| Formula | Symmetry | System | Theory | Remark | Result | experiment |
|---|---|---|---|---|---|---|
| Mg₃ZnTe₄ | No. 166 | - | DFT (PBEsol) | doubtful | density of states within about 0.2 eV of the Fermi level 0.155 states/eV per atom | - |
| C15 ZrMo2 | Fd-3m | +0.8% biaxial strain in the (001) plane | vdW-DF-cx | - | volume 18 Å³/atom | unstrained ZrMo2 (Fd-3m): volume 18.20 Å³/atom (diffraction) |
| CdZnS₂ | No. 186 | (101̄0) biaxial strain, ε = +1% | DFT-LDA | - | mean electron mass 0.14 m_e | - |
| Bi₃N₄ | - | two-dimensional structure | DFT (PBE) | - | work function 6.0 eV | - |
| t-Te | - | (0001) biaxial strain, ε = +3% | PBE+D3(BJ) | - | volume 33 Å³/atom | unstrained Te (P3121): volume 33.99 Å³/atom (diffraction) |
| Fe2Co2PdNi3 | Pmm2 | - | MS2 | - | net moment 1.4 μB/atom | - |
| Sc₃InN₄ | No. 12 | ordered C2/m structure with 42% unlike-atom pairs | DFT (PBE) | - | energy of formation -1.3 eV/atom | - |
| Sr₂TiFeO₆ | No. 123 | in the Sr₂RuFeO₆ lattice | r2SCAN meta-GGA | - | net moment 0.4 μB/atom | - |
| MnFePb₄ | No. 97 | - | DFT (PBE) | - | net moment 0.9 μB/atom | - |
| AlI₃O₉ | No. 173 | - | r2SCAN meta-GGA | - | calculated band gap 3.7 eV | - |
| SnSSe | No. 156 | ordered P3m1 structure with 40% unlike-atom pairs | PBE+D3(BJ) | - | energy relative to the P3m1 order with 20% unlike pairs 1.495 meV/atom | - |
| YScGa₄N₆ | No. 8 | - | SevenNet-l3i5 (machine-learned potential) | - | bulk modulus 150 GPa | - |
| Ag₃In₃Pb₂ | No. 25 | under 4 GPa pressure | DFT (PBE) | - | lattice constant a 4.594 Å; lattice constant b 6.181 Å; lattice constant c 6.562 Å; density 9.645 g/cm³; mean distance to the nearest neighbour 2.957 Å; mean distance from the Pb site to its 10 nearest neighbours 3.256 Å | - |
| VHfS2Se2 | - | sheet, +0.5% biaxial strain in its plane | DFT (PBEsol) | - | density of states within about 0.2 eV of the Fermi level 0.524 states/eV per atom; spin polarisation near the Fermi level 84.56 %; largest spin moment on one atom 1.105 μB | - |
| Ba₂TiSnO₆ | No. 25 | (001) biaxial strain, ε = -1% | DFT (PBE) | - | volume 14 Å³/atom | - |
| In₂PAs | No. 115 | - | DFT (PBEsol) | without LO-TO splitting | top optical phonon 296 cm-1 | - |